DFT results

Al2AsSb (No. 160); PBEsol (remark: doubtful: it includes the strain energy of another functional's geometry); ΔHf -0.2 eV atom⁻¹
B4Al2N5P (No. 156); MACE-MPA-0 (machine-learned potential); cell volume per atom 9 A^3/atom
chalcopyrite-type zinc germanium phosphide; PBE; cell volume per atom 21 A^3/atom; vs expt.: volume = 20.05 Å³/atom (diffraction)
Cd3ZnS4 (No. 8), +2.4% uniaxial strain along [100]; r2SCAN; longest Cd–X distance (X = first-shell neighbor) 2.581 Å; average transverse strain -0.855 %
cubic zirconium nitride; MACE-MPA-0 (machine-learned potential); E − E(NiAs-type) -330.9 meV atom⁻¹
LiLaSn2O6 (No. 225); PBE; CBM effective mass 0.21 m_e
CrMoC2 (No. 123); revPBE; near-Fermi-level density of states (DOS, window half-width ≈ 0.2 eV) 0.472 states/eV per atom; Fermi-surface average of vF 3.897 10⁵ m/s; spin polarisation in the vicinity of the Fermi level 4.92 %; modulus of rigidity (Hill average) 155.8 GPa; aggregate Young's modulus Y (VRH) 395.4 GPa; C11 503.5 GPa
Ru6Ir (P-3m1), +1.6% biaxial strain in the (10-10) plane, other dimensions held; PBEsol; near-Fermi-level density of states (DOS, window half-width ≈ 0.4 eV) 0.870 states/eV per atom; strain energy 17.11 meV atom⁻¹; mean in-plane normal stress in the tension-positive convention 12.61 GPa